## La2BiAlO6 (I4/m)
SCAN+rVV10 results
median energy of the optical transitions: 7.349 eV

## FeNi5As (P4/mmm)
PET-OMat-S (machine-learned potential) results
elastic constant C44: 93.14 GPa
Poisson's ratio (Hill average): 0.321
longitudinal speed of sound in a polycrystal: 5.628 km/s
transverse speed of sound in a polycrystal: 2.888 km/s
elastic Debye temperature: 419.4 K

## C20H8S2 (P21/c)
DSH results
calculated band gap: 3.55 eV

## Cs2KSbF6 (Fm-3m)
TASK results
calculated band gap: 5.74 eV

## HfZrTaSe6 (P3m1), +1% biaxial strain in the (0001) plane
r2SCAN+rVV10 results
density of states within about 0.2 eV of the Fermi level: 0.319 states/eV per atom

## Pt4CoRuCu8 (P2/m)
r2SCAN meta-GGA results
density of states within about 0.4 eV of the Fermi level: 0.500 states/eV per atom
spin polarisation near the Fermi level: -10.72 %
largest spin moment on one atom: 1.929 μB

## K2Ti4O9 (C2/m), uniaxially strained by -1.2% along [010]
HSE06 hybrid DFT results
lattice constant a: 18.62 Å
lattice constant b: 3.720 Å
lattice constant c: 12.05 Å
density: 3.440 g/cm³
mean distance to the nearest neighbour: 1.933 Å
shortest distance from K to its first shell of neighbours: 2.684 Å
measured: K2Ti4O9 (C2/m): a = 18.25, b = 3.79, c = 12.01 Å (on the paper's own axes)

## Cu2HgSnTe4 (Fmm2)
r2SCAN meta-GGA results
lattice constant a: 8.840 Å
lattice constant b: 8.867 Å
lattice constant c: 12.38 Å
density: 6.551 g/cm³
mean distance to the nearest neighbour: 2.644 Å
measured: Cu2HgSnTe4 (tetragonal, I-42m): density = 6.66 g/cm³ (directly measured density)

## UPdSb2 (P4/nmm), (001) plane strained biaxially by +2%
r2SCAN meta-GGA results
density of states within about 0.4 eV of the Fermi level: 0.672 states/eV per atom
largest spin moment on one atom: 2.322 μB

## Sn5SiC4 (Cm), at 16 GPa
r2SCAN meta-GGA results
volume: 15.1 Å³ per atom

## LiSn2Cl5 (P1), +2% biaxial strain in the (001) plane
HSE12 results
calculated band gap: 3.50 eV

## C34H28N4 (C2/m), at 6 GPa
BEEF-vdW results
volume: 8.1 Å³ per atom
measured: C34H28N4 (C2/m) at ambient pressure: volume = 10.25 Å³/atom (296 K, diffraction)

## Li2CaMgCl6 (R3)
DFT (PBEsol) results
lowest optical phonon at the zone centre (negative if imaginary): 92.37 cm⁻¹

## PrNi5 (P6/mmm), +2.4% biaxial strain in the (0001) plane, other dimensions held
DFT (PBEsol) results
mean distance to the nearest neighbour: 2.489 Å
shortest distance from Pr to its first shell of neighbours: 2.830 Å
longest distance from Pr to its first shell of neighbours: 3.141 Å

## Sc4Ga3Ge (Pmm2)
MACE-MPA-0 (machine-learned potential) results
volume: 19.9 Å³ per atom

## AuGeSb (F-43m)
DFT (PBEsol) results
bulk modulus: 90 GPa

## C3H5NS2 (P-1), at 1.5 GPa
HSE06+D3 results
calculated smallest direct gap: 3.777 eV
hole mass (harmonic mean over directions): 1.108 m_e

## W10O29 (P2/m), applied [001]–[010] shear of +2.4%
DFT (PBEsol) results
density of states within about 0.4 eV of the Fermi level: 0.117 states/eV per atom
shear stress: 1.445 GPa

## HfTiSn4Al6 (I-42m)
HSE06 hybrid DFT results
calculated band gap: 0.00 eV

## Ti5C4O (R-3m)
r2SCAN meta-GGA results
elastic constant C33: 463.8 GPa
elastic constant C44: 158.6 GPa
Poisson's ratio (Hill average): 0.217
longitudinal speed of sound in a polycrystal: 9.794 km/s
transverse speed of sound in a polycrystal: 5.888 km/s
elastic Debye temperature: 896.8 K

## Pd5Cd (C2/m)
PET-OMat-S (machine-learned potential) results
shear modulus (Hill average): 41.35 GPa
Young's modulus (Hill average): 113.1 GPa
Poisson's ratio (Hill average): 0.367
longitudinal speed of sound in a polycrystal: 4.207 km/s
transverse speed of sound in a polycrystal: 1.927 km/s
elastic Debye temperature: 256.5 K

## Na2ScBiSe2S2 (P2/m)
r2SCAN meta-GGA results
volume: 23.5 Å³ per atom

## Mg2SnSiAs4 (I-4), (100) plane strained biaxially by -1%
mTASK results
onset of strong absorption (10 per μm): 2.863 eV
reflectance at 589 nm: 23.97 %
refractive index at 589 nm: 2.919
extinction coefficient at 589 nm: 0.000
refractive index at 193 nm: 2.117
extinction coefficient at 193 nm: 2.117

## Ti4S5Te3 (Pm)
HSE06+D3(BJ) results
remark: doubtful: it includes the strain energy of another functional's geometry
formation energy: -1.27 eV per atom